DFT results

crystal  symmetry  system  functional  calculated energy gap [eV]  measured
MgNa4Se6Si2  C2  -1% uniaxial strain along [100]  optB88-vdW  2.98  unstrained MgNa4Se6Si2 (C2): band gap = 2.85 eV (UV-vis-NIR diffuse reflectance)
TiSb3P  Pm  +2% uniaxial strain along [010]  r²SCAN+SOC  0.00  -
C8H9NSe  P-1  -  HSE06+D3  3.10  -
GaO2SbSe  P4mm  -  r²SCAN0  2.48  -